Ca2NI (R-3m): calculated and measured properties

### Lattice constant c
| source | value | notes |
|---|---|---|
| measured | 21.795 Å | - |
| PBEsol | 21.64 Å | calculated |

### Lattice constant a
| source | value | notes |
|---|---|---|
| measured | 3.809 Å | - |
| PBEsol | 3.761 Å | calculated |